Computed values

1. wurtzite magnesium selenide [P6₃mc, no. 186]: DFT-PBEsol (remark: without LO-TO splitting) ω_max(Γ) 288 1/cm
2. nitratine (NaNO3) [R-3c], at 2.5 GPa: SCAN (remark: doubtful) hole eff. mass (directional harmonic avg.) 6.491 m_e
3. half-Heusler ScNiSb, +2.25% biaxial strain in the (001) plane, other dimensions held: DFT-HSE06 calculated Eg^dir 1.578 eV
4. rock-salt tantalum monocarbide, +0.8% biaxial strain in the (001) plane: DFT-PBEsol mean density of states in a window of roughly ±0.2 eV centred on EF 0.318 states/eV per atom, avg. Fermi velocity vF 9.512 10⁵ m/s, Drude plasma energy ħω_p averaged over directions 8.235 eV, ab-plane unscreened plasma frequency 8.233 eV, c-axis Drude plasma frequency 8.238 eV, ⟨ρλ⟩ (orientational average) 6.977 10⁻¹⁶ Ω m²; vs measured: unstrained TaC (Fm-3m): plasma energy = 7.9 eV (fit to optical phase data)
5. Ca₂AsBr [R3̄m, no. 166]: HSE06@PBE calculated E_gap 2.21 eV
6. Mg₂SnSSe₂ [I4mm, no. 107]: DFT-r2SCAN atomic volume 22.3 Å3/atom
7. cubic zinc telluride: bond-order (force field) atomic volume 27.4 Å3/atom; vs measured: volume = 28.08 Å³/atom (diffraction)
8. rock-salt potassium fluoride, at 10 GPa: DFT-PBE (remark: doubtful) isotropically averaged linear thermal expansion coefficient (TEC) at 300 K 12.46 ppm/°C, mode-averaged Grüneisen parameter at T = 300 K 1.182; vs measured: KF (Fm-3m) at ambient pressure: linear thermal expansion coefficient = 30 10⁻⁶/K, Grüneisen parameter = 1.45 (298 K, thermal expansion)
9. rock-salt BaS [Fm-3m]: DFT-PBEsol (remark: without LO-TO splitting) ω_max(Γ) 147 1/cm; vs measured: highest zone-centre phonon = 150 cm⁻¹ (infrared reflection TO mode)
10. delafossite cuprous aluminate [R3̄m, no. 166], at 2 GPa: PET-OMAD-S (machine-learned potential) (remark: without LO-TO splitting) ω_max(Γ) 756 1/cm; vs measured: CuAlO2 (rhombohedral delafossite, R-3m) at ambient pressure: highest zone-centre phonon = 767.2 cm⁻¹ (Raman spectroscopy)
11. BN [P-6m2], -1% biaxial strain in the (0001) plane: GW (G0W0 from PBE) calculated E_gap 6.04 eV; vs measured: unstrained BN (P-6m2): optical gap = 6.04 eV (deep-UV cryogenic micro-photoluminescence of the exciton)
12. L11 PtCu [R3̄m, no. 166], +3% biaxial strain in the (0001) plane, other dimensions held: DFT-PBEsol (remark: without LO-TO splitting) ω_max(Γ) 223 1/cm
13. AlB2-type molybdenum diboride: DFT-r2SCAN mean density of states in a window of roughly ±0.4 eV centred on EF 0.465 states/eV per atom
14. clausthalite (lead(II) selenide): DFT-r2SCAN calculated E_gap 0.67 eV; vs measured: band gap = 0.26 eV (halite, 298 K)
15. Ru3Ni [P-6m2]: DFT-r2SCAN mean density of states in a window of roughly ±0.2 eV centred on EF 0.919 states/eV per atom, avg. Fermi velocity vF 4.232 10⁵ m/s
16. VNbCN [R3m, no. 160], on the lattice of TiNbCN: DFT-PBEsol ρλ figure of merit for basal-plane transport 7.898 10⁻¹⁶ Ω m², ρλ along the c-axis 17.25 10⁻¹⁶ Ω m²